How well do first-principles methods describe CePd2Al3 (P6/mmm)?

Volume: calculated: DFT-r2SCAN 18.12 Å³/atom | expt.: 18.08 Å³/atom (diffraction)
Lattice constant a: calculated: DFT-PBEsol 5.381 Å | expt.: 5.452 Å (diffraction)
Lattice constant c: calculated: DFT-PBEsol 4.202 Å | expt.: 4.213 Å (diffraction)
Band gap: calculated: DFT-r2SCAN 0.00 eV | expt.: 0 eV (a metal, no gap)